Calculated properties

- paraelectric LiNbO₃ (R-3c): PBE cell volume per atom 11.0 Å³ per atom [measured: volume = 10.29 Å³/atom (diffraction)]
- V₅B₂Si T2 phase, +1.2% [100] uniaxial strain: PET-OMat-S (machine-learned potential) cell volume per atom 11.3 Å³ per atom [measured: unstrained V5B2Si (I4/mcm): volume = 11.38 Å³/atom (diffraction)]
- FeNi₅O₆ (C2/m), (001) biaxial strain, ε∥ = +2%, ε⊥ = 0: PBE (remark: not the ground state; doubtful) DOS near EF (about ±0.4 eV) 0.571 states/eV per atom, DOS spin polarization near EF -55.51 %, elastic strain energy 8.790 meV atom⁻¹
- MnP-type FeP (Pnma), (001) biaxial strain, ε∥ = +4.5%, ε⊥ = 0: PET-OMat-S (machine-learned potential) elastic strain energy 58.03 meV atom⁻¹, average in-plane stress (σxx + σyy)/2 (tensile > 0) 16.21 GPa
- Sc₄Ga₃BN₈ (Pm): PET-OMat-S (machine-learned potential) lowest zone-centre optic mode frequency (negative when imaginary) -531.7 cm^-1
- InB₃Al₂N₆ (P3m1): PET-OMAD-S (machine-learned potential) VRH shear modulus G 108.1 GPa, Young's modulus E in the Hill approximation 279.4 GPa, C11 330.7 GPa, C12 177.6 GPa, C13 104.8 GPa, C33 617.4 GPa
- CuGaSSe (P3m1), +0.5% isotropic strain within the (11-20) plane: PBE+D3 DOS near EF (about ±0.2 eV) 0.265 states/eV per atom, average band velocity magnitude at EF 2.373 10⁵ m/s
- In2SeS, sheet: revPBE+D3(BJ) formation energy -0.47 eV/atom
- Ga2TeSe (P-6m2): r²SCAN+D3(BJ) lowest zone-centre optic mode frequency (negative when imaginary) 18.17 cm^-1
- NaBaHfBiO6 (F-43m): PBE theoretical density 7.281 g/cc
- HfPt₂SeTe₅ (P3m1): HSE06 calculated energy band gap 0.00 eV
- CdSO₄ (Cmcm), using the MgSO₄ cell parameters: PBEsol average nearest-neighbor distance 1.582 Å, Cd-site bond length averaged over the 6 nearest neighbours 2.184 Å
- NaBiS2 (R-3m): revPBE calculated min. direct gap 1.708 eV [measured: NaBiS2 (alloy, Fm-3m): band gap = 1.4 eV (nanostructure, optical absorption)]
- InGa₃O₆ (R3), -2.25% [0001] uniaxial strain: PBEsol directionally averaged hole effective mass (harmonic mean) 1.701 m0, elastic strain energy 4.098 meV atom⁻¹, uniaxial tensile stress (negative in compression) -5.277 GPa
- InGaN2 (R3m), +2.25% biaxial strain in the (0001) plane: HSE06@PBE calculated energy band gap 1.01 eV [measured: In0.5Ga0.5N (alloy, wurtzite, P63mc): band gap = 1.75 eV (film, 295 K, optical absorption)]
- La₂NiSiTe₆ (P4/mmm): PBEsol DOS near EF (about ±0.2 eV) 0.550 states/eV per atom